We ran r²SCAN on Cs5ClI4 in Immm and found that its computed Eg is 4.46 eV.

When KNaSn2Br6 in R3, No. 146 is calculated with HSE, the computed Eg is 3.12 eV.

When In5P3As2 in Imm2, No. 44 is calculated with vdW-DF3-opt2, the computed Eg is 0.00 eV. As measured, In5P3As2 (alloy, F-43m) has a band gap of 0.93 eV (film, 4 K, photoluminescence).

When Ta6NiPt3 in Amm2, No. 38 (-0.75% biaxial strain in the (100) plane) is calculated with HSE, the computed Eg is 0.00 eV.

We ran HISS on LaAgO2 in P6_3/mmc, No. 194 and found that its computed Eg is 4.68 eV.

When RhGeO4 in Cmmm, No. 65 is calculated with TPSS, the computed Eg is 0.00 eV.

We ran HSE on BaSrCa2Sn2 in Pmn2_1, No. 31 and found that its computed Eg is 0.65 eV.

We ran r²SCAN on HfZr2Pd in P4/mmm and found that its computed Eg is 0.00 eV.

We ran HSE on KBr in Cmcm, No. 63 and found that its computed Eg is 5.30 eV. Experiment gives KBr (Fm-3m) a band gap of 7.6 eV.

When CdTiO3 in Cmc2_1, No. 36 (on the lattice of ZnTiO3) is calculated with HSE12, the computed Eg is 4.40 eV. Experiment gives unstrained CdTiO3 (phase not stated) a band gap of 2.8 eV.

We ran HSE06+D3(BJ) on HfTiZr2S2Se6 in P1, No. 1 and found that its computed Eg is 0.91 eV.

When Zn2In in Pmmn, No. 59 is calculated with AM05+SOC, the computed Eg is 0.00 eV.

When BeCd3Se4 in I-42m is calculated with r²SCAN, the computed Eg is 1.58 eV.

When K2TiRuC6 in Fm-3m, No. 225 is calculated with r2SCAN+D3(BJ)-ATM, the computed Eg is 0.00 eV.

When Sc2InAl2N5 in I4mm, No. 107 is calculated with HSE, the computed Eg is 1.77 eV.

When MgTiN2 in R-3m, No. 166 is calculated with B3PW91, the computed Eg is 1.73 eV.